First-principles data

Ga8P3As4Sb [Pm, monoclinic] by GFN1-xTB (tight binding) → Hill shear modulus 31.44 GPa, VRH Young's modulus 80.49 GPa, Poisson's ratio (Voigt–Reuss–Hill average) 0.280, Vickers hardness predicted by an empirical model 4.747 GPa, isotropic aggregate VP 4.709 km/s, polycrystalline transverse sound velocity 2.603 km/s
Pb4Te2BrCl3 [Cm, monoclinic] by rVV10 → electron effective mass 0.23 m_0
Cd3AlB8 [P6/mmm, hexagonal] by r²SCAN+rVV10 → cell volume per atom 10 Å3/atom
TiNiSi [P4/nmm, tetragonal], keeping the ZrNiSi lattice by GGA-PBEsol → resistivity ρ at 300 K 48 uOhm cm
HfAgSn [P63mc, hexagonal] by MACE-MPA-0 (machine-learned potential) (remark: without LO-TO splitting) → highest-frequency Γ mode without LO–TO splitting 187 cm⁻¹
Hf2VSe4Te2 [P3m1, trigonal] by r²SCAN → electronic density of states near the Fermi level (within about 0.2 eV) 0.301 states/eV per atom, spin polarisation in the vicinity of the Fermi level 65.21 %, maximum atom-resolved spin moment 1.583 μB
BaSrZnAsSb [Pm, monoclinic] by rev-vdW-DF2 (remark: doubtful: the gap is so narrow that the bands may be inverted) → electron effective mass 0.51 m_0
Ba4N2FI [R-3m, rhombohedral] by PET-MAD-S 1.6 (machine-learned potential) → cell volume per atom 27 Å3/atom
S [Cmme, orthorhombic], 0.5 GPa by rVV10 → cell volume per atom 24 Å3/atom; vs experiment: S (Fddd) at ambient pressure: volume 25.76 Å³/atom (298 K, diffraction)
MgCdPbSiPAs3 [P1, triclinic] by DD-RSH-CAM → calculated bandgap energy 0.8 eV
Li6SbAs [P4/mmm, tetragonal] by LDA (remark: doubtful: it includes the strain energy of another functional's geometry) → mixing energy relative to Li3Sb and Li3As in the Fm-3m structure 10.86 meV atom⁻¹
Mo3SnS7Se [P3m1, trigonal] by LDA → cell volume per atom 18 Å3/atom